Calculated properties

[DFT (PBE)] ZnPdSr₂Si₆ (Cm): lattice constant a = 10.87 Å, lattice constant b = 4.412 Å, lattice constant c = 8.726 Å, density = 4.460 g/cm³, mean distance to the nearest neighbour = 2.634 Å, β of the conventional cell = 113.4 °
[DFT (PBE)] (010)-oriented ordered Sc₀.₆In₀.₂Al₀.₂N surface (Imm2), 4.5 Å film: mean distance to the nearest neighbour = 2.137 Å, distance between the film's outermost nuclei = 2.658 Å, shortest distance between two atoms = 2.026 Å
[DFT (PBE)] CrB-type VB (Cmcm): lattice constant a = 3.054 Å, lattice constant b = 8.050 Å, lattice constant c = 2.971 Å, density = 5.615 g/cm³, mean distance to the nearest neighbour = 2.015 Å, shortest distance between two atoms = 1.791 Å [measured: a = 3.062, b = 8.05, c = 2.973 Å (295 K, diffraction, on the paper's own axes), density = 5.62 g/cm³ (X-ray density)]
[vdW-DF-C09] ZnSiN₂ (R3m), V_{Si}×, 28-atom cell, from the pure elements (remark: doubtful: it includes the strain energy of another functional's geometry): formation energy = 5.64 eV